DFT results

Ba₂GeO₄ in P2₁/c, monoclinic / SCAN (remark: doubtful: it includes the strain energy of another functional's geometry) / E_form: -2.76 eV per atom
Nb-Fe-Ni compound Nb₃Fe₂Ni in I4/mmm, tetragonal / DFT-PBEsol / volume: 14.0 Å³ per atom
scandium indium gallium nitride Sc₅InGaN₇ in R3m, rhombohedral / PET-OMat-S (machine-learned potential) / E_form: -1.36 eV per atom
Mo3S4Te2 in P-3m1 / DFT-HSE06 / theoretical bandgap energy: 0.00 eV
Sc-Mo-Fe compound ScMoFe in Imma, orthorhombic / SevenNet-0 (machine-learned potential) / volume: 16.6 Å³ per atom
nickel indium tin antimonide Ni₄InSn₂Sb in Pmm2, orthorhombic, in the unit cell of Au₄InSn₂Sb / DFT-PBEsol (remark: doubtful: a control may not isolate what it is meant to, or may not be quite as described) / electronic DOS in a window of about ±0.2 eV centered on the Fermi energy: 0.914 states/eV per atom
t-VLaO₄, +2.25% (001) biaxial strain, out-of-plane dimension fixed / DFT-PBEsol / strain energy: 9.304 meV per atom / average of the two in-plane principal stresses (tension taken as positive): 4.436 GPa
B2 CdAg / DFT-r2SCAN / cell length a: 3.350 Å / D_calc: 9.733 g/cm^3 / mean nearest-neighbor separation: 2.901 Å / minimum distance from Cd to its nearest neighbors: 2.901 Å / longest Cd bond length in the first coordination shell: 2.901 Å; vs experimental value: a = 3.332 Å (β' (B2), stable below 210 °C)
Y2CoMnCSi2 in Cm, -2% uniaxial strain along [001] / SevenNet-0 (machine-learned potential) / volume: 15.7 Å³ per atom
B-Ta₂O₅ in C2/c, monoclinic / GW (G0W0@r²SCAN) / theoretical Eg (direct): 4.917 eV; vs experimental value: Ta2O5 (Amm2): band gap = 4.0 eV (powder, diffuse reflectance)
stannite Cu2HgSiTe4 in I-42m, at 2 GPa / DFT-PBEsol / volume: 26.5 Å³ per atom
Ti-Mn-Ir-Ru compound TiMnIrRu in P4̄3m, cubic / DFT-PBEsol / total magnetic moment per atom: 1.00 Bohr magnetons per atom
titanium manganese selenide Ti₄MnSe₈ in R3̄m, rhombohedral / PBEsol+DMFT / largest lasting magnetic moment of any d shell in the paramagnetic regime: 4.278 Bohr magnetons / largest instantaneous d-shell moment m_inst: 4.343 Bohr magnetons
HMnOI in Cmc21 / SevenNet-l3i5 (machine-learned potential) / K0: 26 GPa
Lu2IrCrO8 in Cmmm / MS-B86bl / electronic DOS in a window of about ±0.4 eV centered on the Fermi energy: 0.379 states/eV per atom / spin polarisation in the vicinity of the Fermi level: 47.51 % / highest spin moment of any atom: 1.666 Bohr magnetons
Lu₂SSe₂ in C2/m, monoclinic, chemically ordered, C2/m / SevenNet-l3i5 (machine-learned potential) / K0: 48 GPa